We ran PET-OMat-S (machine-learned potential) on MnNi6Ga in #187 (remark: without LO-TO splitting) and found that its highest zone-center phonon is 286 cm⁻¹. When PdCo2Pt5Ni2 in #10 (+2% uniaxial strain along [100]) is calculated with HSE06, the density of states within about 0.2 eV of the Fermi level is 0.293 states/eV per atom, the spin polarisation near the Fermi level is -7.88 %, the largest spin moment on one atom is 2.480 μB, the energy relative to the unstrained cell is 3.806 meV/atom and the uniaxial stress, positive in tension is 4.206 GPa. We ran rMS-RPBEl on PbSi7C2 in #44 and found that its volume is 15.9 Å³ per atom. When Ba2ZrGeO6 in #123 is calculated with r²SCAN, the hole mass (harmonic mean over directions) is 1.494 m_e and the median energy of the optical transitions is 9.450 eV. When SiGe5O12 in #8 (at 6 GPa) is calculated with G0W0+BSE, the refractive index at 589 nm with excitons is 1.692. We ran r²SCAN on Rb2MnBr4 in #69 (+2% uniaxial strain along [001], other dimensions held) and found that its mean distance to the nearest neighbour is 2.922 Å, its shortest distance from Br to its first shell of neighbours is 2.666 Å and its longest distance from Br to its first shell of neighbours is 2.701 Å. When ScPbIO6 in #149 (on the lattice of GaPbIO6) is calculated with r²SCAN, the calculated smallest direct gap is 2.527 eV. We ran GGA-PBEsol on hexagonal SrNiO3 (+3% uniaxial strain along [1-100], other dimensions held) (remark: doubtful) and found that its hole mass (harmonic mean over directions) is 3.421 m_e. When CuMnOF3 in #4 is calculated with PBE+U, the formation energy is -2.08 eV per atom. We ran GGA-PBEsol on hexagonal Gd2O3 in #164 (+1.5% biaxial strain in the (10-10) plane) and found that its volume is 14.1 Å³ per atom. Measurements on unstrained Gd2O3 (Ia-3) find a volume of 15.70 Å³/atom (diffraction). When Cr2W5 in #12 (+2.4% biaxial strain in the (010) plane) is calculated with r²SCAN, the volume is 15.2 Å³ per atom. When ordered CdHf0.5Ti0.5O3 in #146 (+3% uniaxial strain along [0001], other dimensions held) is calculated with r²SCAN (remark: doubtful), the hole mass (harmonic mean over directions) is 1.757 m_e. We ran r2SCANh on Rb2NbSeCl5 in #107 and found that its onset of strong absorption (10 per μm) is 3.160 eV, its reflectance at 589 nm is 12.75 %, its refractive index at 589 nm is 2.111, its extinction coefficient at 589 nm is 0.000, its refractive index at 193 nm is 1.799 and its extinction coefficient at 193 nm is 0.961. When NaCd2InS4 in Cm is calculated with r²SCAN, the density is 3.918 g/cm³, the mean distance to the nearest neighbour is 2.500 Å, the lattice constant a is 15.29 Å, the lattice constant b is 4.144 Å, the lattice constant c is 7.411 Å and the β of the conventional cell is 117.6 °. When Co2Sn3 in #12 is calculated with r²SCAN, the volume is 18.8 Å³ per atom. When Ir3Ag4Cu in #10 is calculated with r²SCAN, the reflectance at 589 nm is 67.49 %, the refractive index at 589 nm is 2.315, the extinction coefficient at 589 nm is 4.183, the refractive index at 193 nm is 1.230 and the extinction coefficient at 193 nm is 1.596. When ordered RbCuS0.5Te0.5 in #38 is calculated with PET-MAD-S 1.6 (machine-learned potential), the volume is 34.2 Å³ per atom. We ran MACE-MPA-0 (machine-learned potential) on Cu6Fe2GeS8 in #115 (remark: not the ground state) and found that its elastic constant C44 is 43.73 GPa, its Poisson's ratio (Hill average) is 0.297, its longitudinal speed of sound in a polycrystal is 4.967 km/s, its transverse speed of sound in a polycrystal is 2.671 km/s and its elastic Debye temperature is 341.6 K. We ran GGA-PBEsol on Y9In3O2 in #164 and found that its volume is 23.1 Å³ per atom. When C14H9I in #62 (at 6 GPa) is calculated with r2SCAN+D3(BJ), the lowest optical phonon at the zone centre (negative if imaginary) is 19.79 cm⁻¹. When Ag2PbSiO4 in I-4 (at 12 GPa) is calculated with AM05, the calculated smallest direct gap is 1.556 eV. When Ag6Si2O7 in C2/m is calculated with r²SCAN, the calculated band gap is 0.51 eV. We ran PET-OMat-S (machine-learned potential) on Ti4WMn5 in #123 (remark: without LO-TO splitting) and found that its highest zone-center phonon is 299 cm⁻¹. We ran GGA-PBEsol on Mg2Y3Tl in P-3m1 and found that its bulk modulus is 52 GPa.